Computed values

PET-OMat-S (machine-learned potential) run on ZrPdSi [No. 62] finished: volume = 17 Å³ per atom
PET-MAD-S 1.6 (machine-learned potential) run on GeSe2 [No. 122], under 8 GPa pressure finished: volume = 22 Å³ per atom
r2SCAN+D3(BJ) run on thiourea (CH4N2S) [No. 62], under 6 GPa pressure finished: volume = 8 Å³ per atom [observed: CH4N2S (Pnma) at ambient pressure: volume = 11.27 Å³/atom (diffraction)]
DFT-r2SCAN run on ordered Hg0.25Cd0.75S0.875Se0.125 [No. 156], biaxially strained by -1% in the (11-20) plane finished: volume = 26 Å³ per atom